{"formula": "Ge6SSeTe4", "sg": "P1", "xc": "PBEsol", "lattice constant a [Å]": 4.063, "lattice constant b [Å]": 7.020, "lattice constant c [Å]": 11.07}
{"formula": "Nb4MoCN4", "sg": "P3m1", "case": "Ta_Nb defect (site 2 of 4), 1-in-16 replacement", "xc": "r2SCAN", "lattice constant a [Å]": 2.945, "lattice constant c [Å]": 14.35, "mean distance from the doped site to its 6 nearest neighbours [Å]": 2.211, "change in volume per atom [%]": -0.030}
{"formula": "CdHg3Te4", "sg": "I-42m", "xc": "r2SCAN", "lattice constant a [Å]": 6.572, "lattice constant c [Å]": 13.15}
{"formula": "Cs2NH5", "sg": "Cm", "xc": "PBEsol", "lattice constant a [Å]": 10.25, "lattice constant b [Å]": 4.376, "lattice constant c [Å]": 7.022, "density [g/cm³]": 3.032, "mean distance to the nearest neighbour [Å]": 1.742, "β of the conventional cell [°]": 97.89}
{"formula": "Mg3Au2In", "sg": "Pmc2_1", "xc": "r2SCAN", "lattice constant a [Å]": 4.409, "lattice constant b [Å]": 8.557, "lattice constant c [Å]": 6.234}
{"formula": "Ga2Al4P3Sb3", "sg": "P-4m2", "case": "In_Ga defect, 12.5% In doping", "xc": "r2SCAN", "lattice constant a [Å]": 4.120, "lattice constant c [Å]": 17.52, "mean distance from the doped site to its 4 nearest neighbours [Å]": 2.649, "change in volume per atom [%]": 0.922}
{"formula": "ZrSn2S6", "sg": "P-31m", "case": "N_S defect, 1-in-18 replacement", "xc": "r2SCAN+D3(BJ)", "lattice constant a [Å]": 6.361, "lattice constant c [Å]": 5.780, "mean distance from the doped site to its 3 nearest neighbours [Å]": 2.087, "change in volume per atom [%]": -3.473}
{"formula": "LaNiIn", "sg": "P31m", "case": "Cd_In defect, 1-in-9 replacement", "xc": "r2SCAN", "lattice constant a [Å]": 7.586, "lattice constant c [Å]": 4.033, "mean distance from the doped site to its 12 nearest neighbours [Å]": 3.174, "change in volume per atom [%]": -0.139}
{"formula": "In3Al2N2P3", "sg": "R3m", "xc": "r2SCAN", "lattice constant a [Å]": 3.790, "lattice constant c [Å]": 46.46, "density [g/cm³]": 4.476, "mean distance to the nearest neighbour [Å]": 2.215, "shortest distance between two atoms [Å]": 1.869}
{"formula": "rhombohedral perovskite LaCuO3", "xc": "PBEsol", "lattice constant a [Å]": 5.468, "lattice constant c [Å]": 13.06, "experimental value": "a = 5.499, c = 13.217 Å (diffraction)"}
{"formula": "TiTaNb2Co12", "sg": "R3m", "xc": "r2SCAN", "lattice constant a [Å]": 5.072, "lattice constant c [Å]": 24.85}
{"formula": "InAl4As2Sb3", "sg": "R3m", "case": "S substituting for As (site 1 of 2), 25% S", "xc": "r2SCAN", "lattice constant a [Å]": 4.305, "lattice constant c [Å]": 51.64, "mean distance from the doped site to its 4 nearest neighbours [Å]": 2.465, "change in volume per atom [%]": -0.617}